DFT results

When B2 GaRu (#221) is calculated with r2SCAN0, the length of lattice vector a is 2.976 angstrom. Measurements on GaRu (Pm-3m) find a = 3.01 Å (diffraction).

When orthorhombic SSn (#62) is calculated with r2SCANh, the static dielectric constant κ is 21.7. In experiments on SSn (Pnma), the static permittivity is 32 (orthorhombic, distorted NaCl).

We ran RPBE on tetragonal lanthanum gold antimonide LaAuSb₂ (#129) and found that its enthalpy of formation is -0.76 eV atom⁻¹.

We ran r2SCAN meta-GGA on n = 2 Ruddlesden–Popper O₇Sr₃Ti₂ and found that its length of lattice vector a is 3.905 angstrom and its cell parameter along the c axis is 20.344 angstrom. Experiment gives it a = 3.899, c = 20.31 Å (X-ray and neutron powder diffraction).

When L10 HgPt is calculated with revPBE+D3, the longitudinal wave velocity vl is 3.52 km s⁻¹, the transverse sound velocity vt is 1.56 km s⁻¹ and the Debye temperature is 202 K. Experiment gives HgPt (tetragonal, P4/mmm) a Debye temperature of 206 K (from recoil-free fraction, in two-phase HgPt/Hg2Pt sample, 199Hg Mössbauer spectroscopy).

We ran DFT-LDA on scheelite SrWO4 (I41/a) (remark: the highest of several in any direction) and found that its LO phonon frequency at Γ is 903 1/cm.

When L12 PbPd₃ is calculated with AM05, the average volume per atom is 16.4 Å^3/atom. Experimentally, it has a volume of 16.16 Å³/atom (diffraction).

When ZrTe3O8 (Ia-3) is calculated with revPBE, the average volume per atom is 17.4 Å^3/atom. In experiments on it, the volume is 15.06 Å³/atom (293 K, diffraction).

We ran PBE0 on orthorhombic Li₂O₃Si (#36) and found that its average volume per atom is 9.8 Å^3/atom. As measured, Li2O3Si (Cmc21) has a volume of 9.84 Å³/atom (diffraction).

We ran revPBE on orthorhombic Ba₃Gd₂P₄S₁₆ (#60) and found that its calculated band gap Eg is 1.47 eV.

When chalcopyrite ZnGeAs2 (I-42d) is calculated with r2SCAN0, the average volume per atom is 22.2 Å^3/atom. Experimentally, ZnGeAs2 (I-42d) has a volume of 22.40 Å³/atom (diffraction).

When spinel CoCr₂O₄ is calculated with optB88-vdW, the length of lattice vector a is 8.320 angstrom. Experiment gives it a = 8.332 Å (powder).

We ran vdW-DF3-opt2 on palmierite-type O₈P₂Sr₃ and found that its G_iso is 50.4 GPa, its E_iso is 129 GPa, its Poisson's ratio (polycrystalline average) is 0.278, its second-order elastic constant C11 is 158 GPa, its second-order elastic constant C12 is 63.7 GPa and its second-order elastic constant C13 is 55.9 GPa.

We ran HSEsol on Ti2GaN (P63/mmc) and found that its second-order elastic constant C33 is 332 GPa, its second-order elastic constant C44 is 139 GPa and its second-order elastic constant C66 is 138 GPa.

We ran HSE06 hybrid DFT on monoclinic CeP₂S₇Tl₂ (#14) (on the r2SCAN+rVV10 structure) and found that its calculated smallest direct gap is 3.13 eV.

We ran HSE06+D3 on Ba2CoWO6 (Fm-3m) and found that its enthalpy of formation is -2.61 eV atom⁻¹.

We ran r2SCAN with independent particles and HSE06's gap on Ruddlesden-Popper Sr2TiO4 (I4/mmm) (on the r2SCAN structure) and found that its optical permittivity ε_opt is 4.21. When it is measured, the electronic permittivity is 4.5 (powder, infrared reflectivity fit).

We ran optB86b-vdW on monoclinic Br₂LaS₂Sb (#14) and found that its enthalpy of formation is -1.38 eV atom⁻¹.

We ran optB88-vdW on alpha-KO₈W₂Yb and found that its enthalpy of formation is -2.67 eV atom⁻¹.

When cubic lutetium nitride LuN (#225) is calculated with r2SCAN+rVV10, the average volume per atom is 13.2 Å^3/atom. Experiment gives it a volume of 13.53 Å³/atom (diffraction).

We ran r2SCAN+rVV10 on B1 PbTe and found that its enthalpy of formation is -0.49 eV atom⁻¹. In the lab, it shows a formation enthalpy of -70.7 kJ/mol (298 K).

We ran G₀W₀@PBE on rhombohedral GeNa₂S₄Sr (#161) (on the r2SCAN structure) and found that its calculated smallest direct gap is 4.34 eV. Experimentally, it has a band gap of 3.8 eV (powder, optical absorption edge).

We ran an optimally tuned hybrid on orthorhombic cesium erbium zinc telluride CsErZnTe₃ (#63) (on the r2SCAN+rVV10 structure) (remark: 4f levels left out) and found that its calculated smallest direct gap is 2.68 eV. Measurements on it find a band gap of 2.12 eV (orthorhombic, approximate).

When brannerite-type MgO₆V₂ is calculated with optB86b-vdW, the enthalpy of formation is -2.61 eV atom⁻¹. Measurements on MgO6V2 (C2/m) find a formation enthalpy of -2200 kJ/mol (298 K, Kubaschewski's thermochemical tables).

We ran HSE06+D3 on cubic cesium silver bismuth bromide Cs₂AgBiBr₆ (#225) and found that its second-order elastic constant C33 is 46.8 GPa, its second-order elastic constant C44 is 7.8 GPa and its second-order elastic constant C66 is 7.8 GPa. When it is measured, the C44 is 8.56 GPa (single crystal, inelastic X-ray scattering).

We ran HSEsol on TaPt3 (P21/m) and found that its average volume per atom is 15.2 Å^3/atom. In the lab, it shows a volume of 15.35 Å³/atom (diffraction).

We ran B3LYP on cubic chromium carbide Cr₂₃C₆ (#225) and found that its calculated band gap Eg is 0.16 eV. When Cr23C6 (Fm-3m) is measured, the band gap is 0 eV (metallic, no gap).

When Heusler Co₂SnTi is calculated with GGA-PBE, the length of lattice vector a is 6.091 angstrom. In the lab, it shows a = 6.073 Å (298 K).

We ran PET-OMat, Reuss's bound at 300 K, on a structure that the potential relaxed and DFT didn't on CeB6 (Pm-3m) and found that its compression modulus is 161 GPa. In experiments on it, the bulk modulus is 168 GPa (simple cubic hexaboride, 300 K, ultrasound).

When monoclinic Ba₂CuO₆Te (#12) is calculated with r2SCAN+D4, the enthalpy of formation is -2.05 eV atom⁻¹.

We ran vdW-DF2 on MnI2 (P-3m1) and found that its enthalpy of formation is -0.50 eV atom⁻¹. Measurements on it find a formation enthalpy of -58 kcal/mol (298 K).

We ran r2SCAN0 on rutile F₂Ni and found that its calculated smallest direct gap is 7.84 eV. As measured, it has a band gap of 9.0 eV.